Simulation summary

According to PBE, NaBiO2 [#15] (-0.75% uniaxial strain along [001]) has a hole mass (harmonic mean over directions) of 0.681 m_e, an energy relative to the unstrained cell of 0.379 meV/atom and a uniaxial stress, positive in tension of -0.895 GPa. At the PBE level, FeZnSSe [#8] (+1.6% biaxial strain in the (001) plane) shows a largest spin moment on one atom of 3.151 μB, an energy relative to the unstrained cell of 3.587 meV/atom and a mean in-plane stress, positive in tension of 1.812 GPa. According to PBE, B1 LaBi (on the lattice of LaSb) has a bulk modulus of 60 GPa. Experiment gives LaBi (rock salt (B1), Fm-3m) a bulk modulus of 52 GPa (powder, high-pressure synchrotron XRD). According to PBE, Ti2TaCo6Pt3 [Pmm2] has a calculated band gap of 0.0 eV.